## ScNbN2Br2, C_N (site 2 of 2) in a sheet, doped with 25% carbon
r2SCAN results
remark: doubtful: the moment doesn't fit the electron count, so bands are partly filled on this k-mesh
calculated maximum gap around the Fermi energy: 0.464 eV
calculated highest occupied to lowest unoccupied eigenvalue gap: 0.000 eV

## CuAu-ordered Ga2PAs (P-4m2), neutral Ga-on-As antisite, 32-atom cell
rSCAN results
remark: doubtful: the moment doesn't fit the electron count, so bands are partly filled on this k-mesh
calculated maximum gap around the Fermi energy: 0.786 eV
calculated highest occupied to lowest unoccupied eigenvalue gap: 0.000 eV
measured: undoped Ga2PAs (alloy, F-43m): band gap = 2.0 eV (300 K)

## Cs2InTlH6 (Fm-3m)
MS2 results
calculated maximum gap around the Fermi energy: 0.621 eV
calculated highest occupied to lowest unoccupied eigenvalue gap: 0.621 eV

## BiSbSe3, sheet
HSE06 results
calculated maximum gap around the Fermi energy: 1.106 eV
calculated highest occupied to lowest unoccupied eigenvalue gap: 1.106 eV